lithium carbide (Immm) / DFT-r2SCAN / calculated electronic band gap: 3.76 eV
LiAu3O2 (Ibam) / DFT-HSE06 / calculated electronic band gap: 1.34 eV
BaHgSe2 (Cmc21) / vdW-DF-cx / calculated electronic band gap: 0.92 eV; vs lab value: BaHgSe2 (Pmc21): band gap 1.56 eV (optical diffuse reflectance spectroscopy)
Li2CdGeO4 (Pmn21) / DFT-HSE06 / calculated electronic band gap: 4.18 eV